First-principles data

NaCuC2 (P4/mmm), +0.5% uniaxial strain along [100]; GW (G₀W₀@r2SCAN); calculated electronic band gap: 2.05 eV
tungstenite (WS2) (P6_3/mmc, no. 194), under +4.5% shear between [0001] and [1-100]; MN12-SX; calculated electronic band gap: 1.61 eV [observed: unstrained WS2 (2H, P63/mmc): band gap 1.35 eV (bulk)]
Ag2In3Al3 (R32); r2SCAN meta-GGA; atomic volume: 20.2 Å3/atom
Rb2KI3 (P-3m1, no. 164); PET-MAD-S 1.6 (machine-learned potential); polycrystalline shear modulus in the Voigt-Reuss-Hill approximation: 6.44 GPa; Young's modulus E in the Hill approximation: 16.08 GPa; elastic tensor component C11: 18.69 GPa; elastic tensor component C12: 4.92 GPa; elastic tensor component C13: 8.20 GPa; elastic tensor component C33: 16.06 GPa
BaPt3P (P4mm), on the lattice of SrPt3P; GGA-PBEsol; phonon contribution to the basal-plane electrical resistivity at 300 K: 50.90 μΩ·cm; phonon contribution to the c-axis resistivity at 300 K: 25.39 μΩ·cm; electron-phonon coupling strength λ: 0.759; electron mean free path λ (300 K): 5.094 nm
Cd4PbS4Se (R3m, no. 160); GGA-PBEsol; hole conductivity effective mass (directional harmonic mean): 0.821 mₑ
Ga2CS (I-42d, no. 122); PET-OMat-S+D3(BJ) (machine-learned potential); polycrystalline shear modulus in the Voigt-Reuss-Hill approximation: 67.69 GPa; Young's modulus E in the Hill approximation: 167.5 GPa; elastic tensor component C11: 169.6 GPa; elastic tensor component C12: 71.71 GPa; elastic tensor component C13: 75.81 GPa; elastic tensor component C33: 170.9 GPa
Ge2ZrTiO8 (Cmm2); DD-RSH-CAM; calculated E_g^dir: 4.976 eV
ordered Ba0.5Sr0.5ZnSi0.5Sn0.5 (P3m1, no. 156); GGA-PBEsol (remark: without LO-TO splitting); highest phonon wavenumber at q = 0 (without LO–TO splitting): 244 cm^-1
Sc2HfN3 (Immm, no. 71); GGA-PBEsol; aggregate compressional wave velocity V_P: 7.910 km s⁻¹; transverse sound velocity v_t of the polycrystalline aggregate: 4.878 km s⁻¹; θ_D from the mean sound velocity: 716.4 K
CuAgGeS2Te (Cm, no. 8), -1.5% (010) biaxial strain; r2SCAN meta-GGA; atomic volume: 22.5 Å3/atom
SeS2 (C2, no. 5), +1.5% [010] uniaxial strain; BEEF-vdW (remark: doubtful: it relaxed to a cell whose proportions differ from the given one's by over 8%); energy relative to the unstrained structure: 0.041 meV per atom; uniaxial tensile stress (negative in compression): 0.061 GPa
stannite Ag2CdSnSe4, +3% (110) biaxial strain; HSE06 hybrid DFT; atomic volume: 29.2 Å3/atom
HfSSe (P3m1, no. 156), 0.5 GPa; HSE06+D3(BJ) (remark: without LO-TO splitting); highest phonon wavenumber at q = 0 (without LO–TO splitting): 340 cm^-1
alpha-NO2; HSE06+D3(BJ); atomic volume: 13.8 Å3/atom [observed: volume 12.94 Å³/atom (100 K, diffraction)]
SrBrCl (F-43m, no. 216); RPA@r2SCAN; alloy formation enthalpy from the Fm-3m parent compounds SrCl2 and SrBr2: 14.16 meV per atom
Fr4ZnAs2 (R-3m, no. 166); rVV10 (remark: without LO-TO splitting); highest phonon wavenumber at q = 0 (without LO–TO splitting): 296 cm^-1
NiB (P2_1/m, no. 11); GGA-PBEsol; atomic volume: 7.8 Å3/atom [observed: NiB (Cmcm): volume 8.02 Å³/atom (diffraction)]
Cd3Sn3S2Se4 (P-3m1, no. 164); HSE06 hybrid DFT; atomic volume: 24.1 Å3/atom
Cs2H2SeS (Pm, no. 6); DFT-LDA; alloy formation enthalpy from the P21/m parent compounds CsHS and CsHSe: 3.237 meV per atom
InGa3N3As (Cm, no. 8); r2SCAN meta-GGA (remark: without LO-TO splitting); highest phonon wavenumber at q = 0 (without LO–TO splitting): 616 cm^-1
ordered LaZnAl2Si0.5Ge0.5 (Amm2, no. 38); vdW-DF2; atomic volume: 21.4 Å3/atom
K4ZnSb2 (R-3m, no. 166); DD-RSH-CAM; calculated electronic band gap: 1.86 eV
SrMgAuSi2 (I-4m2); r2SCAN meta-GGA; mean density of states in a window of roughly ±0.2 eV centred on E_F: 0.225 states/eV per atom; direction-averaged ω_p: 4.514 eV; in-plane Drude plasma frequency: 4.643 eV; unscreened plasma frequency along c: 4.243 eV; direction-averaged resistivity scaling figure of merit (ρ_0λ): 20.79 10⁻¹⁶ Ω m²; product of resistivity and electron mean free path in the ab plane: 20.36 10⁻¹⁶ Ω m²
NbNiSi2 (P4/nmm, no. 129); HSE06 hybrid DFT; calculated electronic band gap: 0.00 eV
CaPbSO6 (P312); vdW-DF2; calculated electronic band gap: 1.01 eV
Y3Pd2Ga (P4/mmm, no. 123); GGA-PBEsol (remark: without LO-TO splitting); highest phonon wavenumber at q = 0 (without LO–TO splitting): 183 cm^-1
In2Si2S3O3 (P1, no. 1); SevenNet-0 (machine-learned potential); polycrystalline shear modulus in the Voigt-Reuss-Hill approximation: 19.68 GPa; Young's modulus E in the Hill approximation: 51.86 GPa; VRH Poisson's ratio: 0.317; aggregate compressional wave velocity V_P: 4.321 km s⁻¹; transverse sound velocity v_t of the polycrystalline aggregate: 2.235 km s⁻¹; θ_D from the mean sound velocity: 283.6 K
CoPtW2P4 (P-3m1, no. 164); HSE06 hybrid DFT; calculated electronic band gap: 0.00 eV
In5N2PSb2 (Cm); r2SCAN meta-GGA; atomic volume: 23.9 Å3/atom
Hf4ZnSnN2 (P-6m2, no. 187); HSE06 hybrid DFT; calculated electronic band gap: 0.00 eV
Rb2MgGeTe4 (I-42m), +1.6% biaxial strain in the (100) plane; MACE-MPA-0 (machine-learned potential); atomic volume: 38.6 Å3/atom